When antiperovskite Sc3InC (space group No. 221) is calculated with DFT (r2SCAN), the volume is 18.7 Å³ per atom. When KLiS (space group No. 129) is calculated with SCAN, the volume is 21.4 Å³ per atom. We ran DFT (PBEsol) on Ca3Pb (space group Pm-3m) and found that its volume is 31.2 Å³ per atom. We ran DFT (PBEsol) on HgZnP (space group No. 216) and found that its volume is 20.0 Å³ per atom. When MgO (space group Fm-3m) is calculated with DFT (PBE), the volume is 9.6 Å³ per atom. In experiments on MgO (Fm-3m), the volume is 9.35 Å³/atom (300 K, diffraction). When MgCd2Te3 (space group P3m1) is calculated with PET-OMAD-S (machine-learned potential), the volume is 33.9 Å³ per atom. When ZrW3N4 (space group No. 221) is calculated with DFT (PBEsol), the volume is 10.4 Å³ per atom. We ran DFT (PBE) on YAuGa (space group No. 194) and found that its volume is 21.1 Å³ per atom.